r2SCAN+rVV10 gives ScV3O9 [C2/c] an elastic shear modulus of 22 GPa and an elastic modulus of 54 GPa.
r²SCAN gives MgTiGa2 [P4/mmm] an elastic shear modulus of 69 GPa and an elastic modulus of 163 GPa.
r²SCAN gives La3Ga8 [Immm] an elastic shear modulus of 49 GPa and an elastic modulus of 121 GPa.
r2SCAN+D4 predicts that chalcopyrite CdSiAs2 [I-42d] has an elastic shear modulus of 35 GPa and an elastic modulus of 90 GPa.
r2SCAN+rVV10 gives AgZnInTe3 [C2221] an elastic shear modulus of 17 GPa and an elastic modulus of 45 GPa.
r²SCAN gives CuSc8Al7F48 [P-1] an elastic shear modulus of 39 GPa and an elastic modulus of 77 GPa.
r²SCAN gives SrRh4As3 [P4/mmm] an elastic shear modulus of 49 GPa and an elastic modulus of 129 GPa.
r²SCAN predicts that D022 HfGa3 has an elastic shear modulus of 83 GPa and an elastic modulus of 200 GPa.
r²SCAN gives Sc5Se3 [Pnma] an elastic shear modulus of 32 GPa and an elastic modulus of 85 GPa.
r²SCAN predicts that Ir4Cu2B3 [Amm2] has an elastic shear modulus of 107 GPa and an elastic modulus of 282 GPa.
r2SCAN+rVV10 predicts that BaIn2Sb4 [P21/c] has an elastic shear modulus of 11 GPa and an elastic modulus of 30 GPa.
r²SCAN predicts that La3NbO7 [Pnma] has an elastic shear modulus of 61 GPa and an elastic modulus of 154 GPa.
r²SCAN gives Pd2Te [Pnma] an elastic shear modulus of 26 GPa and an elastic modulus of 71 GPa.
r²SCAN gives Mg2GeS4 [Pnma] an elastic shear modulus of 32 GPa and an elastic modulus of 81 GPa.
r²SCAN gives Sr4Pd5Zn3 [P-6m2] an elastic shear modulus of 22 GPa and an elastic modulus of 59 GPa.
PBEsol predicts that In5Bi3 [I4/mcm] has an elastic shear modulus of 7 GPa and an elastic modulus of 21 GPa.
r²SCAN gives CaLaFeSnO6 [Pc] an elastic shear modulus of 80 GPa and an elastic modulus of 207 GPa.
r2SCAN+rVV10 predicts that Zr2Zn3Al [R-3m] has an elastic shear modulus of 77 GPa and an elastic modulus of 190 GPa.
r²SCAN predicts that Li2SnTeO6 [Pnn2] has an elastic shear modulus of 64 GPa and an elastic modulus of 162 GPa.
r²SCAN gives MnAs4 [C2/m] an elastic shear modulus of 29 GPa and an elastic modulus of 69 GPa.
r2SCAN+rVV10 gives ordered Ge0.5Si0.5O2 [P3121] an elastic shear modulus of 35 GPa and an elastic modulus of 84 GPa.
r²SCAN gives SrTiSi3O9 [P-6c2] an elastic shear modulus of 61 GPa and an elastic modulus of 156 GPa.
r²SCAN gives tetragonal Ta [P42/mnm] an elastic shear modulus of 66 GPa and an elastic modulus of 178 GPa. Experimentally, Ta (Im-3m) has a shear modulus of 70.5 GPa (polycrystal, 293 K, technically pure, vacuum-arc melted). Experimentally, Ta (P42/mnm) has a Young's modulus of 188 GPa (film, nanoindentation).
r²SCAN predicts that YZn3 [Pnma] has an elastic shear modulus of 44 GPa and an elastic modulus of 113 GPa.